Computed values

Experimentally, S (Pnnm) at ambient pressure has a volume of 26.05 Å³/atom (diffraction). orthorhombic sulfur in Pnnm, #58 (external pressure of 3 GPa) was studied in r²SCAN+D3(BJ), where its V/N equals 21.8 Å^3/atom.
orthorhombic Ir₇Nb₅ in Pmm2, #25 (under uniaxial strain of +1.2% in the [010] direction) was studied in PBEsol, where its density of electronic states g(E) within roughly 0.4 eV on either side of the Fermi level equals 0.813 states/eV per atom, its E_strained − E_unstrained equals 2.675 meV per atom and its axial stress under uniaxial loading (tensile positive) equals 4.721 GPa.
Ag3NbS3Se in R3m was studied in r2SCAN, where its hole effective mass m_h* harmonically averaged over directions equals 0.739 m₀.
orthorhombic TaZrMg₂N₄ in Imma, #74 (Imma ordering, 62% unlike pairs) was studied in LDA, where its theoretical band gap equals 0.00 eV.
tetragonal AlMg₂LiSe₄ in I4̄, #82 was studied in HSE12+SOC, where its K_0 equals 46 GPa.
monoclinic BiFeTe in P2₁/c, #14 was studied in WC, where its theoretical smallest direct gap equals 0.463 eV.
Sc5RuAu4 in P4/mmm was studied in PET-OMat-S (machine-learned potential), where its elastic stiffness constant C44 equals 48.27 GPa, its Poisson's ratio (Voigt–Reuss–Hill average) equals 0.341, its longitudinal sound speed in the polycrystalline material equals 4.083 km/s, its S-wave velocity of the polycrystalline material equals 2.006 km/s and its Θ_D (elastic) equals 251.2 K.
Within PBEsol, tetragonal Al₆CrZr in P4/mmm, #123 is found to have a V/N of 15.7 Å^3/atom.
Within LDA, cubic In₃Pu in Pm3̄m, #221 is found to have a formation energy per atom of -0.34 eV atom⁻¹.
trigonal ZnCo₃Mn₅Nb₃ in P3m1, #156 (under uniaxial strain of +0.75% in the [0001] direction) was studied in PET-OMat-S (machine-learned potential), where its V/N equals 12.8 Å^3/atom.
monoclinic gadolinium dicarbide in C2/m, #12 was studied in HSE06 (remark: without LO-TO splitting), where its highest optical phonon frequency at Γ equals 1797 cm-1.
trigonal ZrCaSeO₆ in P312, #149 (-1.6% isotropic strain within the (112̄0) plane) was studied in HSE06, where its theoretical band gap equals 3.97 eV.
Within r²SCAN+rVV10, cubic Sc₄NO₃ in Pm3̄m, #221 is found to have a V/N of 11.1 Å^3/atom.
MgHf2Pt4Zn in R-3m (+2.4% uniaxial strain along [0001]) was studied in r²SCAN+SOC, where its V/N equals 16.7 Å^3/atom.
tetragonal Sn₃NiPd₁₂ in P4/mmm, #123 was studied in MACE-MPA-0 (machine-learned potential), where its K_0 equals 146 GPa.
trigonal Al₃GaPAs₃ in P3m1, #156 was studied in PBEsol, where its theoretical smallest direct gap equals 1.241 eV.
Within SevenNet-l3i5 (machine-learned potential), orthorhombic ordered CoGe₀.₅Si₀.₅ in Pmma, #51 is found to have a V/N of 12.0 Å^3/atom.
C2N2Se3 in Pnma was studied in rVV10, where its hole effective mass m_h* harmonically averaged over directions equals 1.143 m₀.
Within r2SCAN, hexagonal GaZr₄SiC₂ in P6̄m2, #187 is found to have a V/N of 16.6 Å^3/atom.
Within r²SCAN+D3(BJ), monoclinic Si₂H₂Cl₄ in P2₁/c, #14 (external pressure of 4 GPa) is found to have a lowest zone-center optical phonon frequency (negative if imaginary) of 55.22 cm-1.
Within HSE06, trigonal Fe₂SrSe₆ in P3̄1m, #162 (external pressure of 0.5 GPa) (remark: doubtful: the cell's symmetry or starting geometry may have kept it from a lower structure) is found to have a density of electronic states g(E) within roughly 0.2 eV on either side of the Fermi level of 0.196 states/eV per atom, a spin polarisation in the vicinity of the Fermi level of -35.75 % and a largest atomic spin magnetic moment of 2.630 μB.
orthorhombic aluminum selenide in Pna2₁, #33 was studied in TASK, where its strong-absorption onset (α = 10 μm⁻¹) equals 3.752 eV, its optical reflectance for 589 nm light equals 18.86 %, its refractive index at 589 nm equals 2.536, its imaginary refractive index (589 nm) equals 0.000, its refractive index at 193 nm equals 2.983 and its imaginary refractive index (193 nm) equals 1.688.
monoclinic Al₅Ga₃PAs₇ in Pm, #6 (under uniaxial strain of -0.8% in the [001] direction) was studied in HSE06, where its theoretical smallest direct gap equals 1.907 eV, its E_strained − E_unstrained equals 0.673 meV per atom and its axial stress under uniaxial loading (tensile positive) equals -1.128 GPa.
Within r2SCAN, tetragonal zinc tin antimonide in I4̄2d, #122 is found to have a formation energy per atom of -0.11 eV atom⁻¹.
monoclinic Al₁₂Nb₂Ta in Cm, #8 was studied in PET-OMat-S (machine-learned potential), where its V/N equals 17.1 Å^3/atom.
orthorhombic ordered AlP₀.₈₇₅As₀.₁₂₅ in Fmm2, #42 was studied in PBEsol, where its V/N equals 20.8 Å^3/atom.
Within rVV10, trigonal Mo₂VPt₂Se₁₀ in P3̄m1, #164 is found to have a V/N of 22.0 Å^3/atom.
Cu2CdSiS3Se in Cm was studied in vdW-DF3-opt1, where its m_e* equals 0.14 m₀.
Within PBEsol, tetragonal GaInNi₆N in P4₂/mmc, #131 is found to have a formation energy per atom of -0.24 eV atom⁻¹.
orthorhombic ZrHfPb₂F₁₂ in C222, #21 was studied in HSE06, where its theoretical band gap equals 6.55 eV.
WNi2Ga in P4/mmm was studied in r2SCAN, where its formation energy per atom equals -0.14 eV atom⁻¹.
LiAgIn2Se4 in I-4 was studied in HSE06, where its theoretical band gap equals 1.80 eV.